[SevenNet-0 (machine-learned potential)] ScMnPt2 (P4/mmm) (remark: without LO-TO splitting): top zone-centre optical mode = 183 1/cm
[PET-OMAD-S+D3(BJ) (machine-learned potential)] ordered Zr0.6Hf0.4S1.4Se0.6 (P3m1) (remark: without LO-TO splitting): top zone-centre optical mode = 351 1/cm
[GGA-PBEsol] CdFe2O4 (Imma) (remark: without LO-TO splitting): top zone-centre optical mode = 573 1/cm; vs lab value: CdFe2O4 (Fd-3m): highest zone-centre phonon = 644 cm⁻¹ (powder, Raman)
[GGA-PBEsol] Cs2Au2HfSe4 (C222) (remark: without LO-TO splitting): top zone-centre optical mode = 235 1/cm
[GGA-PBEsol] Cu2Ag6In (Immm) (remark: without LO-TO splitting): top zone-centre optical mode = 174 1/cm
[PET-MAD-S 1.6+D3(BJ) (machine-learned potential)] Mg2Cd3SSe4 (Imm2) (remark: without LO-TO splitting): top zone-centre optical mode = 317 1/cm
[HSE06] Zr6SiAs2 (P-62m) (remark: without LO-TO splitting): top zone-centre optical mode = 443 1/cm
[GFN1-xTB (tight binding)] InGa4AlN6 (P3) (remark: without LO-TO splitting): top zone-centre optical mode = 522 1/cm